Formula & Symmetry & System & Theory & Remark & Result & observed \\
\hline
hexagonal Sc2PBi & P63/mmc & - & HSE06 & - & calculated electronic band gap 0.0 eV & - \\
hexagonal Pd5Mg & P-62m & - & SevenNet-0 (machine-learned potential) & - & E_f -0.3 eV/atom & - \\
tetragonal InAuY2 & P4/mmm & - & BLYP & doubtful & mean Fermi velocity ⟨vF⟩ 4.176 10⁵ m/s & - \\
trigonal ordered Pb2SnSe0.5Te2.5 & P3m1 & - & PBEsol & - & E_f -0.4 eV/atom & - \\
zincblende beryllium selenide & F-43m & ε_biax = +0.5% in the (001) plane & LDA & - & static εr 8 & - \\
cubic K2Te (dipotassium telluride) & Fm-3m & - & PBEsol & - & frequency of the lowest Γ-point optical mode (negative values denote imaginary frequencies) 104.9 cm^-1 & - \\
rhombohedral BaSb2Te4 & R-3m & - & rVV10 & - & C33 48.15 GPa; C44 28.43 GPa; Voigt-Reuss-Hill Poisson ratio ν_VRH 0.267 & - \\
tetragonal ordered CdS0.5Se0.5 & I-42d & - & r2SCAN & - & mean atomic volume 27 Å3/atom & - \\
trigonal Al2Mo3V3C4 & P-3m1 & - & r²SCAN+SOC & - & mean density of states in a window of roughly ±0.4 eV centred on EF 0.659 states/eV per atom & - \\
tetragonal YMgNS & P4/mmm & - & PBEsol & - & elastic Debye temperature θD 577.4 K & - \\
tetragonal PbCdP2 & I-42d & - & LDA & - & C44 39.34 GPa; Voigt-Reuss-Hill Poisson ratio ν_VRH 0.297; polycrystalline longitudinal elastic wave velocity vl 4.025 km/s; polycrystalline transverse sound velocity 2.164 km/s; elastic Debye temperature θD 244.4 K & - \\
Ga3AlAsSb3 & P3m1 & - & LDA & without LO-TO splitting & highest-frequency Γ mode without LO–TO splitting 333 cm^-1 & - \\
hexagonal RhHfP & P-62m & - & r2SCAN & - & mean density of states in a window of roughly ±0.2 eV centred on EF 0.374 states/eV per atom & - \\
VW2MoSi8 & Pmmm & - & r2SCAN & - & mean density of states in a window of roughly ±0.4 eV centred on EF 0.242 states/eV per atom & - \\
tetragonal Nb4Ta3 & I4/mmm & ε_biax = +1.5% in the (110) plane & PET-OMat-S (machine-learned potential) & without LO-TO splitting & highest-frequency Γ mode without LO–TO splitting 193 cm^-1 & - \\
orthorhombic AlV5 & Cmmm & - & PET-OMat-S (machine-learned potential) & - & compression modulus 162 GPa & - \\
orthorhombic Al4GeHfO10 & Amm2 & - & r2SCAN & - & mean atomic volume 10 Å3/atom & - \\
monoclinic AuV2 & C2/m & -0.8% uniaxial deformation along [001] & r²SCAN+SOC & - & mean atomic volume 15 Å3/atom & - \\
AlB2-type manganese diboride & - & +0.75% uniaxial deformation along [1-100] & MS2 & - & mean density of states in a window of roughly ±0.4 eV centred on EF 0.179 states/eV per atom; maximum spin magnetic moment on a single atom 2.807 μB & unstrained MnB2 (P6/mmm): ordered moment 2.6 μB (powder, for Mn, neutron diffraction) \\
orthorhombic Cu3Pt & Cmmm & - & r²SCAN+D3(BJ)-ATM+SOC & - & mean atomic volume 12 Å3/atom & - \\
tetragonal AgTaZr & P4/nmm & - & r2SCAN & - & mean atomic volume 19 Å3/atom & - \\
rhombohedral ordered In0.4Al0.6N & R3m & - & PBEsol & without LO-TO splitting & highest-frequency Γ mode without LO–TO splitting 820 cm^-1 & - \\
LaYCu2Si2 & P-3m1 & - & r2SCAN & - & E_f -0.7 eV/atom & - \\
trigonal ordered AgGaS1.5Te0.5 & P3m1 & - & rVV10 & without LO-TO splitting & highest-frequency Γ mode without LO–TO splitting 231 cm^-1 & - \\
tetragonal AuNi2 & I4/mmm & - & r2SCAN & - & E_f 0.1 eV/atom & - \\
tetragonal Al3Zr2 & P4/m & - & rSCAN & - & mean atomic volume 19 Å3/atom & - \\
Lu2PdAg & P4/mmm & - & r2SCAN & doubtful & frequency of the lowest Γ-point optical mode (negative values denote imaginary frequencies) 67.26 cm^-1 & - \\
hexagonal ZnScMg & P-62m & - & PET-OMat-S (machine-learned potential) & - & C44 57.15 GPa; Voigt-Reuss-Hill Poisson ratio ν_VRH 0.282; polycrystalline longitudinal elastic wave velocity vl 5.188 km/s; polycrystalline transverse sound velocity 2.860 km/s; elastic Debye temperature θD 349.9 K & - \\
cubic SnAg7 & Fm-3m & ε_biax = +1% in the (111) plane & GFN1-xTB (tight binding) & - & mean atomic volume 18 Å3/atom & - \\
tetragonal Al3Fe4 & I4/mmm & - & PET-OMat-S (machine-learned potential) & without LO-TO splitting & highest-frequency Γ mode without LO–TO splitting 368 cm^-1 & - \\
hexagonal LiCeGe & P63/mmc & - & HSE06 & doubtful: the run may have ended in a false, metastable or unconverged electronic or spin state & E_f -0.7 eV/atom & - \\
triclinic Ga4In2NP4As & P1 & - & PBEsol & without LO-TO splitting & highest-frequency Γ mode without LO–TO splitting 537 cm^-1 & - \\